First-principles data

Crystal, Space group, Case, Functional, Remark, Result, experiment
In3Ga2P5, P4/mmm, -, PET-OMat-S (machine-learned potential), -, volume 21.7 Å³ per atom, -
BaLaPd2P2, P-3m1, -1.2% biaxial strain in the (0001) plane, SG4, -, volume 21.5 Å³ per atom, -
Co3RuNi4Si4, P-1, -1% (100) biaxial strain, r2SCAN+SOC, -, density of states within about 0.4 eV of the Fermi level 0.749 states/eV per atom, -
TaVAl6, Cmmm, -, r²SCAN, -, lattice constant a 5.364 Å; lattice constant b 16.08 Å; lattice constant c 8.380 Å; density 5.429 g/cm³; mean distance to the nearest neighbour 2.661 Å; shortest distance from V to its first shell of neighbours 2.631 Å, -
InSbSTe2, Cm, lattice parameters set to BiSbSTe2 values, GGA-PBEsol, -, density of states within about 0.2 eV of the Fermi level 0.505 states/eV per atom, -
URuAl5, P4/mmm, -, MACE-MPA-0 (machine-learned potential), not the ground state, elastic constant C44 87.76 GPa; Poisson's ratio (Hill average) 0.214; longitudinal speed of sound in a polycrystal 5.788 km/s; transverse speed of sound in a polycrystal 3.492 km/s; elastic Debye temperature 437.3 K, -
Mo4Cu3, Fmmm, "uniaxial ε_[001] = +3.6%, ε⊥ = 0", r²SCAN, -, "density of states within about 0.2 eV of the Fermi level 0.632 states/eV per atom; uniaxial stress, positive in tension 9.345 GPa", -
CaPdGa, P21/c, "+3% (100) biaxial strain, out-of-plane dimension fixed", r²SCAN, -, mean distance to the nearest neighbour 2.673 Å; shortest distance from Ga to its first shell of neighbours 2.488 Å; longest distance from Ga to its first shell of neighbours 2.921 Å, -
Cu2CdSnS4, Ama2, -, r²SCAN, -, density of states within about 0.4 eV of the Fermi level 0.297 states/eV per atom; energy relative to the I-42m order 91.79 meV/atom, -
LiVO3, R-3, -, HSE, -, calculated band gap 4.17 eV, "LiVO3 (C2/c): band gap 3.1 eV (powder, 295 K, diffuse reflectance)"
δ-WN, -, applied [0001]–[1-100] shear of +4.5%, WC, -, density of states within about 0.2 eV of the Fermi level 0.524 states/eV per atom; mean Fermi velocity 6.759 10⁵ m/s, -
BaCaMnO4, I4mm, uniaxial strain ε = +1.5% along [001], HSE, -, lattice constant a 3.788 Å; lattice constant c 13.02 Å; density 5.271 g/cm³; mean distance to the nearest neighbour 2.077 Å; shortest distance from Ca to its first shell of neighbours 2.434 Å; longest distance from Ca to its first shell of neighbours 2.985 Å, -